Compound  Symmetry  Case  Functional  Remark  Result  experimental value
V2TaWC4  C2/m  -  revPBE  -  computed band-gap energy 0.00 eV  -
KNaMnF5  C2/m  -  PBE+U  -  magnetization M 0.50 μB per atom  -
KYF2I2  R3m  -  optB88-vdW  -  V/N 27.7 Å³/atom  -
CuZnAsF  P3m1  at 6 GPa  GGA-PBE  -  D(E) averaged from about 0.2 eV below to about 0.2 eV above EF 0.281 states/eV per atom; Fermi velocity averaged over the Fermi surface 6.306 10⁵ m/s  -
HgZn2SeTe2  P3m1  -  PET-OMat-S (machine-learned potential)  -  heat of formation -0.39 eV atom⁻¹  -
Ga8P7Sb  Cm  -  HSE03  -  computed minimum direct energy gap 1.098 eV  -
InGa3O6  R32  -  PBE+D3(BJ)  doubtful: it includes the strain energy of another functional's geometry  heat of formation -1.77 eV atom⁻¹  -
Co3ZnSi5  P3m1  +3.6% biaxial strain in the (0001) plane  GGA-PBE  -  mean in-plane stress σ∥ (positive = tensile) 7.352 GPa  -
GeGa2Te4  I-4m2  -  GGA-PBEsol  -  D(E) averaged from about 0.2 eV below to about 0.2 eV above EF 0.588 states/eV per atom  -
Al2PSb  R3m  -0.8% biaxial strain in the (0001) plane  PET-MAD-S 1.6 (machine-learned potential)  -  lowest zone-centre optic mode frequency (negative when imaginary) 74.78 cm-1  -
RuCo3NiSi10  Cm  +2% strain along [010], no Poisson relaxation  GGA-PBEsol  -  computed band-gap energy 0.00 eV  -
Sn4SSe3  Pm  -  rev-vdW-DF2  -  computed minimum direct energy gap 0.850 eV  Sn4SSe3 (alloy, Pnma): band gap = 0.94 eV (300 K)
In2BAsBi2  P3m1  at 2 GPa  GGA-PBEsol  -  D(E) averaged from about 0.2 eV below to about 0.2 eV above EF 0.187 states/eV per atom  -
Zn5Se2Te3  R3m  +2% biaxial strain parallel to (10-10)  GGA-PBE  -  harmonic average of the effective mass of holes over crystal directions 0.165 m0; strain energy 5.634 meV/atom; mean in-plane stress σ∥ (positive = tensile) 1.705 GPa  -
In6AlP5As2  R3m  +3% biaxial strain parallel to (0001)  GGA-PBEsol  -  V/N 26.4 Å³/atom  -
PbSe  Fm-3m  on the lattice of PbS  GGA-PBEsol  -  longitudinal acoustic velocity (polycrystalline average) 3.749 km s⁻¹; polycrystalline shear wave velocity 1.978 km s⁻¹; Debye temperature derived from elastic moduli 223.3 K  unstrained PbSe (Fm-3m): longitudinal speed of sound = 3200 m/s, or 3.2 km/s (300 K, ultrasonic pulse-echo), Debye temperature = 144 K; unstrained PbSe (NaCl type, Fm-3m): transverse speed of sound = 1760 m/s, or 1.76 km/s